Formula  Space group  Functional  Mean atomic volume [Å³/atom]  expt.
monoclinic BaSr2Ca3Hg4  Pm  PBE  32  -
orthorhombic Mg2CdZnO4  Pmm2  r2SCAN  10  -
monoclinic Sn2SiGe7C10  C2  MACE-MPA-0 (machine-learned potential)  13  -
orthorhombic Ba2SrCaTi4O12  Imm2  LDA  12  -
Sn3Si  P-4m2  PBEsol  31  -
rhombohedral Ga4Al3InN8  R-3m  PET-OMat-S+D3(BJ) (machine-learned potential)  9  -
TiVSi4  Amm2  PBEsol  13  -
alpha-Ga2O3  R-3c  PET-OMat-S (machine-learned potential)  10  Ga2O3 (C2/m): volume 10.44 Å³/atom (273 K, diffraction)